First-principles data

Within HISS, Cs2K2Cd4As3P (space group Cm) is found to have a calculated bandgap of 0.87 eV.
Within MACE-MPA-0 (machine-learned potential), SbInO3 (space group Pnma) is found to have a modulus of rigidity (Hill average) of 47.94 GPa, a Young's modulus (Voigt–Reuss–Hill average) of 125.4 GPa, a frequency of the highest optical mode at Γ in the computed cell of 546.3 cm-1, a Poisson's ratio (Hill) of 0.308, a longitudinal sound velocity vl (polycrystalline) of 5.053 km s⁻¹ and a speed of sound (shear waves, polycrystal) of 2.661 km s⁻¹.
MgHg4Se2Te3 (space group I-4m2) was studied in PBEsol (remark: without LO-TO splitting), where its highest phonon wavenumber at q = 0 (without LO–TO splitting) equals 269 cm-1.
Within HSE06, the Nb-Au compound Nb2Au3 (space group Immm) is found to have a compression modulus of 185 GPa.
the Zr-Pd-Ga compound ZrPdGa (space group P-6m2) was studied in SG4, where its formation enthalpy equals -0.78 eV atom⁻¹.
Within LDA, B2 RhIn (-3% biaxial strain in the (001) plane) is found to have a DOS near EF (about ±0.2 eV) of 0.312 states/eV per atom, an average band velocity magnitude at EF of 7.204 10⁵ m/s and an average in-plane normal stress (+ tensile, − compressive) of -0.827 GPa.
1T-palladium diselenide (at 5 GPa) was studied in LDA, where its DOS near EF (about ±0.2 eV) equals 0.417 states/eV per atom.
Within r²SCAN, calcium chloride (space group Fm-3m) is found to have a modulus of rigidity (Hill average) of 14.88 GPa, a Young's modulus (Voigt–Reuss–Hill average) of 40.06 GPa, an energy relative to the Pnnm phase of 41.63 meV/atom, a Poisson's ratio (Hill) of 0.346 and a longitudinal sound velocity vl (polycrystalline) of 5.082 km s⁻¹.
zincblende Si0.5Ge0.5 (+2.4% uniaxial strain along [001]) was studied in LDA, where its calculated lowest direct band-gap energy E_dir equals 1.511 eV.
the potassium scandium niobium oxide KSc2NbO6 (space group R3) was studied in r²SCAN (remark: without LO-TO splitting), where its highest phonon wavenumber at q = 0 (without LO–TO splitting) equals 729 cm-1.
the Sc-Pt-Sn compound ScPtSn (space group P6_3mc) was studied in PBEsol, where its ρ(300 K) equals 44.9 μΩ·cm.
Within vdW-DF-cx, boron nitride (space group P-6m2) (+1.5% uniaxial strain along [0001], other dimensions held) is found to have a total energy per atom referenced to zero strain of 0.298 meV/atom and a uniaxial stress (tension positive) of 0.701 GPa.
Within HSE06, PbMgC2O6 (space group R-3) is found to have a mean atomic volume of 11.8 Å^3/atom.
the lithium lutetium ruthenium hydride LiLuRuH6 (space group F-43m) was studied in HSE06, where its calculated lowest direct band-gap energy E_dir equals 4.191 eV.
Ti3C2N (space group P-3m1) (+0.8% uniaxial strain along [1-100]) was studied in LDA, where its DOS near EF (about ±0.2 eV) equals 0.239 states/eV per atom.
BaSr2O3 (space group P-3m1) was studied in r²SCAN+D3(BJ) (remark: doubtful), where its directional harmonic mean hole mass ⟨1/mh*⟩⁻¹ equals 1.151 m0.
InSiCN (space group P3m1) was studied in MVS, where its directional harmonic mean hole mass ⟨1/mh*⟩⁻¹ equals 0.560 m0.
the Nb-Ni-Ag compound NbNiAg (space group P6_3/mmc) was studied in r²SCAN-L, where its DOS near EF (about ±0.2 eV) equals 0.922 states/eV per atom.
the Ba-Mg-Pd-Zn compound BaMgPd2Zn2 (space group P-3m1) (+0.5% biaxial strain in the (11-20) plane) was studied in WC, where its calculated bandgap equals 0.00 eV.
the W-Ir-Co compound W2IrCo (space group I4/mmm) was studied in PBEsol, where its DOS near EF (about ±0.2 eV) equals 0.486 states/eV per atom, its average band velocity magnitude at EF equals 6.445 10⁵ m/s, its modulus of rigidity (Hill average) equals 164.9 GPa, its Young's modulus (Voigt–Reuss–Hill average) equals 424.9 GPa, its elastic stiffness constant C11 equals 455.6 GPa and its elastic stiffness constant C12 equals 317.1 GPa.
Within B3LYP, In2AlPSb2 (space group Imm2) is found to have a mean atomic volume of 30.9 Å^3/atom.
the W-Ta-Al compound WTaAl6 (space group C2/m) was studied in HISS, where its calculated bandgap equals 0.00 eV.
WGe2 (space group I4/mmm) (+0.75% uniaxial strain along [100]) was studied in r²SCAN+SOC, where its mean atomic volume equals 15.1 Å^3/atom.
Within PBEsol, the barium strontium arsenide BaSr2As2 (space group P-3m1) is found to have an elastic stiffness constant C44 of 26.60 GPa, a frequency of the highest optical mode at Γ in the computed cell of 156.1 cm-1, a Poisson's ratio (Hill) of 0.292, a longitudinal sound velocity vl (polycrystalline) of 3.411 km s⁻¹, a speed of sound (shear waves, polycrystal) of 1.848 km s⁻¹ and a θD from the mean sound velocity of 187.5 K.
Within PBEsol, In2GaNSb2 (space group P3m1) is found to have an elastic stiffness constant C33 of 112.0 GPa, an elastic stiffness constant C44 of 20.05 GPa, a ħω_p (directional average) of 2.144 eV, an ab-plane unscreened plasma frequency of 2.410 eV, a Drude plasma energy ħω_p along the c axis of 1.474 eV and an orientationally averaged ρλ figure of merit of 56.23 10⁻¹⁶ Ω m².
the Ag-Ni-Al compound AgNi3Al4 (space group Cmmm) was studied in LDA, where its formation enthalpy equals -0.54 eV atom⁻¹.
the tin bismuth telluride SnBiTe3 (space group R-3) was studied in HSE06+D3(BJ), where its calculated bandgap equals 0.46 eV.
SZO (space group R-3) was studied in PBEsol, where its mean atomic volume equals 14.7 Å^3/atom. Experimentally, SrZrO3 (Pnma) has a volume of 13.79 Å³/atom (diffraction).
Within HSEsol, WMoVCrC2 (space group P4mm) is found to have a mean atomic volume of 10.6 Å^3/atom.
the Ta-Ti-Mo compound TaTiMo4 (space group P-3m1) was studied in GAM, where its formation enthalpy equals -0.08 eV atom⁻¹.
Within HSEsol+SOC, PbSnSSe (space group P2/m) (-0.8% biaxial strain in the (010) plane) is found to have a calculated bandgap of 0.31 eV.
MnP-type tungsten phosphide (space group Pnma) (+2% uniaxial strain along [100], other dimensions held) was studied in HSEsol, where its calculated bandgap equals 0.00 eV. In the lab, unstrained WP (B31, Pnma) shows a band gap of 0 eV (a metal, no gap).